Computed values

Task: estimate the GGA-PBEsol result for Y<sub>2</sub>Sc<sub>2</sub>O (P4/mmm, No. 123).
Answer: electron-phonon resistivity at 300 K 44.5 micro-ohm cm

Q: What does r2SCAN+rVV10 give for C15 NbCr2 (Fd-3m)?
A: The formation energy from the elements is 0.14 eV/atom.
When it is measured, the formation enthalpy is -20.9 kJ/mol (cubic, 298 K).

Task: estimate the vdW-DF result for WSi2C3 (P3m1).
Answer: formation energy from the elements 0.06 eV/atom

Task: estimate the optPBE-vdW result for germanous oxide (Imm2, No. 44) (at 2 GPa).
Answer: min. optical phonon freq. at Γ (imag. as negative) 122.0 cm^-1

Q: What does r²SCAN give for NbMo (Imma, No. 74)?
A: The length of lattice vector a is 3.217 Å, the b lattice parameter is 4.517 Å, the lattice parameter c is 9.203 Å, the crystallographic density D<sub>x</sub> is 9.379 g/cm3 and the average nearest-neighbor distance is 2.755 Å.

Q: What does r²SCAN give for Ga<sub>2</sub>Al<sub>2</sub>S<sub>2</sub>TeSe<sub>3</sub> (P1, No. 1)?
A: The formation energy from the elements is -0.84 eV/atom.

Task: estimate the GGA-PBEsol result for Ga<sub>3</sub>AlBAs<sub>5</sub> (Imm2, No. 44).
Answer: V/N 20.8 Å³/atom

Q: What does HSE give for Tl3TaTe4 (I-43m)?
A: The min. optical phonon freq. at Γ (imag. as negative) is 27.73 cm^-1.

Q: What does GGA-PBEsol give for Hg<sub>2</sub>Zn<sub>3</sub>S<sub>2</sub>Te<sub>3</sub> (R3m, No. 160)?
A: The Hill-averaged shear modulus G<sub>H</sub> is 19.19 GPa, the isotropic Young's modulus in the Voigt–Reuss–Hill (VRH) scheme is 51.29 GPa, the C11 is 80.26 GPa, the C12 is 38.33 GPa, the C13 is 34.90 GPa and the C33 is 95.18 GPa.

Q: What does GGA-PBEsol give for metallic silver?
A: The density of states N(E) averaged over approximately E<sub>F</sub> ± 0.2 eV is 0.263 states/eV per atom, the ⟨v<sub>F</sub>⟩ is 14.19 10⁵ m/s, the ħω_p (directional average) is 9.197 eV and the product of resistivity and electron mean free path, averaged over directions is 8.363 10⁻¹⁶ Ω m².
Measurements on it find a plasma energy of 9.01 eV.

Task: estimate the SevenNet-0 (machine-learned potential) result for Mo<sub>3</sub>Cr (Immm, No. 71) (+1% biaxial strain in the (001) plane) (remark: doubtful: it relaxed to a cell whose proportions differ from the given one's by over 8%; without LO-TO splitting).
Answer: highest Γ-point phonon frequency 226 cm^-1

Q: What does HSE give for Ni<sub>2</sub>AuSn<sub>2</sub> (P3m1, No. 156) (at 6 GPa)?
A: The computed bandgap energy is 0.00 eV.

Task: estimate the r²SCAN result for Cs<sub>2</sub>Li<sub>4</sub>Br<sub>5</sub>Cl (I-42m, No. 121) (+1.2% shear strain between [100] and [001]).
Answer: static dielectric constant ε<sub>0</sub> 5.7

Q: What does r²SCAN give for HgZn<sub>3</sub>Te<sub>4</sub> (P3m1, No. 156)?
A: The electron band mass is 0.08 mₑ.

Task: estimate the GGA-PBEsol result for TiAuZn<sub>2</sub> (P4/mmm, No. 123).
Answer: V/N 15.2 Å³/atom

Q: What does r²SCAN give for Mo<sub>4</sub>Al<sub>3</sub>Pt (Fmm2, No. 42)?
A: The V/N is 15.2 Å³/atom.

Q: What does HISS give for CaAl<sub>2</sub>La (Fm-3m, No. 225)?
A: The V/N is 26.5 Å³/atom.

Q: What does GGA-PBEsol give for HfMo<sub>2</sub>Si<sub>6</sub> (C222, No. 21)?
A: The formation energy from the elements is -0.56 eV/atom.

Task: estimate the r²SCAN result for scheelite-type BaWO4 (I41/a) (remark: without LO-TO splitting).
Answer: highest Γ-point phonon frequency 938 cm^-1
Experimentally, it has a highest zone-centre phonon of 926 cm⁻¹ (scheelite, single crystal, 300 K, Raman scattering).

Q: What does r²SCAN give for CaIn<sub>2</sub>Se<sub>4</sub> (Fd-3m, No. 227)?
A: The directionally averaged hole effective mass (harmonic mean) is 0.794 mₑ.

Task: estimate the r2SCAN+SOC result for LaCuAl<sub>2</sub>Ga (I4mm, No. 107).
Answer: density of states N(E) averaged over approximately E<sub>F</sub> ± 0.2 eV 0.272 states/eV per atom

Task: estimate the optB88-vdW result for B<sub>4</sub>PAsSb<sub>2</sub> (R3m, No. 160) (remark: doubtful: it includes the strain energy of another functional's geometry).
Answer: formation energy from the elements 0.20 eV/atom

Q: What does GGA-PBEsol give for BaAu<sub>3</sub>Ga<sub>2</sub> (P6/mmm, No. 191) (on the lattice of BaPd3Ga2)?
A: The min. optical phonon freq. at Γ (imag. as negative) is 48.46 cm^-1, the phonon contribution to the basal-plane electrical resistivity at room temperature is 44.48 micro-ohm cm, the 300 K lattice-scattering resistivity along c is 19.87 micro-ohm cm, the λ<sub>e</sub>-ph is 0.709 and the electron mean free path at room temperature is 4.497 nm.

Task: estimate the HSE result for Nb3TiC4 (Cmmm).
Answer: V/N 10.8 Å³/atom

Task: estimate the MACE-MPA-0 (machine-learned potential) result for CeAgO (P4/nmm, No. 129).
Answer: V/N 20.3 Å³/atom

Q: What does r²SCAN give for Nb<sub>6</sub>GePt (Pm-3, No. 200)?
A: The formation energy from the elements is -0.37 eV/atom.

Q: What does SevenNet-0 (machine-learned potential) give for SrCaPt<sub>2</sub>Ga (Imm2, No. 44) (-1.5% biaxial strain in the (010) plane)?
A: The elastic strain energy is 2.344 meV per atom and the average in-plane stress (σ<sub>xx</sub> + σ<sub>yy</sub>)/2 (tensile > 0) is -1.098 GPa.

Task: estimate the rMS-RPBEl result for LiBrF<sub>6</sub> (R-3m, No. 166).
Answer: V/N 20.6 Å³/atom

Q: What does GGA-PBEsol give for Hg<sub>4</sub>CdS<sub>5</sub> (I-4m2, No. 119)?
A: The C44 is 24.52 GPa, the ν<sub>H</sub> is 0.378, the polycrystalline longitudinal sound velocity is 3.402 km/s, the shear sound speed (polycrystalline) is 1.506 km/s and the Debye temperature (elastic) is 172.5 K.

Task: estimate the DFT-LDA result for Al<sub>2</sub>NP (P-4m2, No. 115).
Answer: min. optical phonon freq. at Γ (imag. as negative) 213.8 cm^-1

Q: What does GGA-PBEsol give for Sr2Pd2Ag (Immm) (+2.25% shear strain between [010] and [100])?
A: The density of states N(E) averaged over approximately E<sub>F</sub> ± 0.2 eV is 0.336 states/eV per atom, the elastic strain energy is 1.409 meV per atom and the shear stress is 0.834 GPa.

Task: estimate the PET-MAD-S 1.6 (machine-learned potential) result for Pd<sub>5</sub>In (R32, No. 155).
Answer: C44 30.27 GPa, ν<sub>H</sub> 0.379, polycrystalline longitudinal sound velocity 4.228 km/s, shear sound speed (polycrystalline) 1.864 km/s and Debye temperature (elastic) 250.4 K